As₂BaFeZn (space group #62) was studied in PBE, where its cell parameter a equals 10.17 Å, its lattice parameter b equals 4.182 Å and its c-axis length equals 10.59 Å. Measurements on MnO6Se2 (P21/c) find a = 5.061, b = 6.66 Å (single crystal, single-crystal X-ray diffraction, on the paper's own axes). Within r2SCAN, MnO₆Se₂ (space group #14) (-1.5% uniaxial strain along [001]) is found to have a cell parameter a of 5.060 Å, a lattice parameter b of 6.870 Å, a c-axis length of 8.676 Å, a crystallographic density D_x of 4.112 g/cm3, a mean NN distance of 1.742 Å and a shortest Se–X distance (X in the first shell) of 1.718 Å. Within PBE, Hf4SnGeSi2O16 (space group P-4m2) is found to have a cell parameter a of 6.706 Å, a c-axis length of 6.300 Å, a crystallographic density D_x of 7.136 g/cm3, a mean NN distance of 1.809 Å, a shortest Si–X distance (X in the first shell) of 1.648 Å and a distance from Si to its farthest first-shell neighbor of 1.658 Å. Within PBEsol, TaNb3Co8 (space group R3m) is found to have a cell parameter a of 4.699 Å, a c-axis length of 23.01 Å, a crystallographic density D_x of 10.54 g/cm3, a mean NN distance of 2.472 Å, a shortest Nb–X distance (X in the first shell) of 2.731 Å and a distance from Nb to its farthest first-shell neighbor of 2.899 Å. AgAuF₆Mn₂ (space group #2) was studied in PBE+U, where its cell parameter a equals 5.898 Å, its lattice parameter b equals 5.989 Å and its c-axis length equals 8.277 Å. Within PBEsol, Ag₃In₄Sn (space group #6) is found to have a cell parameter a of 5.435 Å, a lattice parameter b of 4.523 Å, a c-axis length of 7.239 Å, a crystallographic density D_x of 8.423 g/cm3, a mean NN distance of 2.858 Å and an angle between the a and c axes of the conventional cell of 92.68 deg. W2MoNbS8 (space group P3m1) (at 4 GPa) was studied in rev-vdW-DF2, where its cell parameter a equals 3.171 Å, its c-axis length equals 23.52 Å, its crystallographic density D_x equals 6.591 g/cm3, its mean NN distance equals 2.416 Å and its avg. NN distance at the S site (3 neighbors) equals 2.416 Å. Ba2ZrTiO6 (space group Fm-3m) was studied in PBEsol, where its cell parameter a equals 8.146 Å, its crystallographic density D_x equals 6.264 g/cm3, its mean NN distance equals 2.170 Å, its shortest Ti–X distance (X in the first shell) equals 1.978 Å and its distance from Ti to its farthest first-shell neighbor equals 1.978 Å. In experiments on BrCuHgS (Pmma), a = 10.009, b = 4.138, c = 9.184 Å (diffraction, on the paper's own axes). In experiments on unstrained BrCuHgS (orthorhombic), the density is 6.62 g/cm³ (203 K, calculated from X-ray cell). Within PBE, BrCuHgS (space group #51) (+2% biaxial strain in the (100) plane) is found to have a cell parameter a of 9.858 Å, a lattice parameter b of 4.216 Å, a c-axis length of 9.828 Å, a crystallographic density D_x of 6.116 g/cm3, a mean NN distance of 2.424 Å and a shortest Cu–X distance (X in the first shell) of 2.301 Å. As measured, Ag3Sn (Pmmn) has a = 2.99, c = 4.81 Å (on the paper's own axes). As measured, unstrained Ag3Sn (Cu3Ti type (oP8), Pmmn) has a density of 9.93 g/cm³. Within PBE, orthorhombic Ag₃Sn (+0.75% biaxial strain in the (001) plane) is found to have a cell parameter a of 4.925 Å, a lattice parameter b of 6.135 Å, a c-axis length of 5.173 Å, a crystallographic density D_x of 9.398 g/cm3, a mean NN distance of 2.970 Å and a shortest Sn–X distance (X in the first shell) of 2.985 Å. SSeW (space group #8) was studied in PBE+D3(BJ), where its cell parameter a equals 25.62 Å, its lattice parameter b equals 3.216 Å, its c-axis length equals 5.565 Å, its crystallographic density D_x equals 8.748 g/cm3, its mean NN distance equals 2.449 Å and its angle between the a and c axes of the conventional cell equals 102.4 deg. Within PBEsol, Li₄NbO₄ (space group #87) (+3% biaxial strain in the (001) plane) is found to have a cell parameter a of 7.863 Å, a c-axis length of 3.185 Å, a crystallographic density D_x of 3.115 g/cm3, a mean NN distance of 1.949 Å, a shortest O–X distance (X in the first shell) of 1.945 Å and a distance from O to its farthest first-shell neighbor of 2.058 Å. Experimentally, Sb (R-3m) has a = 4.307, c = 11.273 Å (trigonal) and a density of 6.697 g/cm³ (α (rhombohedral), 299 K). Within PBE, gray antimony (Sb) is found to have a cell parameter a of 4.368 Å, a c-axis length of 11.45 Å, a crystallographic density D_x of 6.411 g/cm3 and a mean NN distance of 2.945 Å. ordered InTe₀.₅S₀.₅ (space group #166) (at 0.5 GPa) was studied in PBE, where its cell parameter a equals 4.236 Å, its c-axis length equals 20.57 Å, its crystallographic density D_x equals 6.067 g/cm3, its mean NN distance equals 2.939 Å, its shortest Te–X distance (X in the first shell) equals 3.093 Å and its distance from Te to its farthest first-shell neighbor equals 3.093 Å. CoMnSn₄ (space group #97) (+0.75% biaxial strain in the (110) plane) was studied in PBE (remark: doubtful), where its cell parameter a equals 6.595 Å, its c-axis length equals 5.414 Å, its crystallographic density D_x equals 8.303 g/cm3, its mean NN distance equals 2.780 Å, its shortest Mn–X distance (X in the first shell) equals 2.707 Å and its distance from Mn to its farthest first-shell neighbor equals 2.826 Å. W2Mo2Ge3Si5 (space group Pm) (+3% uniaxial strain along [010]) was studied in PBEsol, where its cell parameter a equals 4.573 Å, its lattice parameter b equals 4.722 Å, its c-axis length equals 7.916 Å, its crystallographic density D_x equals 8.918 g/cm3, its mean NN distance equals 2.595 Å and its shortest W–X distance (X in the first shell) equals 2.589 Å. In the lab, Ti (P6/mmm) shows a = 4.613, c = 2.825 Å (5.7 K, X-ray diffraction). In the lab, Ti (hexagonal, P63/mmc) shows a density of 4.54 g/cm³. omega-Ti was studied in r2SCAN, where its cell parameter a equals 4.570 Å, its c-axis length equals 2.825 Å, its crystallographic density D_x equals 4.667 g/cm3 and its mean NN distance equals 2.701 Å. Co₃F₁₂Rb₂Sn (space group #166) was studied in PBE+U, where its cell parameter a equals 7.420 Å and its c-axis length equals 19.48 Å. Within r2SCAN, LaTiNO2 (space group Pmma) is found to have a cell parameter a of 5.618 Å, a lattice parameter b of 3.852 Å, a c-axis length of 5.680 Å, a crystallographic density D_x of 6.289 g/cm3 and a mean NN distance of 2.082 Å. B₂NP (space group #35) was studied in r2SCAN+D3(BJ), where its cell parameter a equals 2.822 Å, its lattice parameter b equals 7.263 Å, its c-axis length equals 5.021 Å, its crystallographic density D_x equals 2.149 g/cm3, its mean NN distance equals 1.557 Å and its shortest B–X distance (X in the first shell) equals 1.453 Å. As₂Sn₃ (space group #224) (at 1 GPa) was studied in PBEsol, where its cell parameter a equals 6.642 Å, its crystallographic density D_x equals 5.734 g/cm3, its mean NN distance equals 2.876 Å, its shortest Sn–X distance (X in the first shell) equals 2.876 Å, its distance from Sn to its farthest first-shell neighbor equals 2.876 Å and its volumetric change equals -1.994 %. Within LDA, Hf₂N₆Nb₃Zr (space group #156) is found to have a cell parameter a of 3.132 Å, a c-axis length of 15.26 Å, a crystallographic density D_x of 10.39 g/cm3, a mean NN distance of 2.200 Å, a shortest Hf–X distance (X in the first shell) of 2.199 Å and a distance from Hf to its farthest first-shell neighbor of 2.216 Å. Within r2SCAN, ordered In₀.₇₅Ga₀.₂₅Te (space group #97) (+3% biaxial strain in the (001) plane) is found to have a cell parameter a of 8.723 Å, a c-axis length of 7.095 Å, a crystallographic density D_x of 5.687 g/cm3, a mean NN distance of 3.011 Å, a shortest Te–X distance (X in the first shell) of 2.833 Å and a distance from Te to its farthest first-shell neighbor of 2.833 Å. An atomically thin sheet of OSn was studied in PBE, where its cell parameter a equals 3.834 Å, its mean NN distance equals 2.249 Å, its z_max − z_min of the atomic positions equals 2.354 Å, its shortest O–X distance (X in the first shell) equals 2.249 Å and its distance from O to its farthest first-shell neighbor equals 2.249 Å. As measured, BaMoO8P2 (C2/m) has a = 8.211, b = 5.276, c = 7.816 Å (diffraction structure refinement, on the paper's own axes). Within PBEsol, yavapaiite-type BaMoO₈P₂ (+1% biaxial strain in the (001) plane) is found to have a cell parameter a of 8.479 Å, a lattice parameter b of 5.319 Å, a c-axis length of 7.699 Å, a crystallographic density D_x of 4.056 g/cm3, a mean NN distance of 1.681 Å and a shortest P–X distance (X in the first shell) of 1.519 Å. Si5C (space group I-4m2) (+1% uniaxial strain along [001]) was studied in r2SCAN, where its cell parameter a equals 3.571 Å, its c-axis length equals 15.58 Å, its crystallographic density D_x equals 2.548 g/cm3, its mean NN distance equals 2.171 Å, its shortest C–X distance (X in the first shell) equals 2.051 Å and its distance from C to its farthest first-shell neighbor equals 2.051 Å. Li₃O₈V₃Zn (space group #12) was studied in PBE+U, where its cell parameter a equals 10.36 Å, its lattice parameter b equals 5.835 Å, its c-axis length equals 5.991 Å and its angle between the a and c axes of the conventional cell equals 124.9 deg. As measured, CoCr2O4 (Fd-3m) has a = 8.32 Å (spinel) and a density of 5.14 g/cm³ (298 K). Within r2SCAN, spinel CoCr2O4 (space group Fd-3m) is found to have a cell parameter a of 8.324 Å, a crystallographic density D_x of 5.226 g/cm3 and a mean NN distance of 1.971 Å. GeSi₃Ti₂V₂ (space group #6) was studied in r2SCAN, where its cell parameter a equals 4.907 Å, its lattice parameter b equals 3.641 Å, its c-axis length equals 6.358 Å, its crystallographic density D_x equals 5.184 g/cm3, its mean NN distance equals 2.459 Å and its angle between the a and c axes of the conventional cell equals 91.43 deg. Within PBE, Cu₃Ni₃Sn₂ (space group #6) (-3% uniaxial strain along [001]) is found to have a cell parameter a of 5.367 Å, a lattice parameter b of 4.351 Å, a c-axis length of 5.247 Å, a crystallographic density D_x of 9.248 g/cm3, a mean NN distance of 2.554 Å and a shortest Sn–X distance (X in the first shell) of 2.622 Å. Within PBEsol, Co₅Pd (space group #164) (-2.4% uniaxial strain along [1-100]) is found to have a cell parameter a of 2.490 Å, a c-axis length of 24.41 Å, a crystallographic density D_x of 9.988 g/cm3, a mean NN distance of 2.432 Å, a shortest Pd–X distance (X in the first shell) of 2.490 Å and a distance from Pd to its farthest first-shell neighbor of 2.861 Å. Within LDA, Co₇Ge₄ (space group #187) (+0.5% biaxial strain in the (0001) plane) is found to have a cell parameter a of 3.901 Å, a c-axis length of 9.661 Å, a crystallographic density D_x of 9.169 g/cm3, a mean NN distance of 2.305 Å, a shortest Co–X distance (X in the first shell) of 2.252 Å and a distance from Co to its farthest first-shell neighbor of 2.587 Å.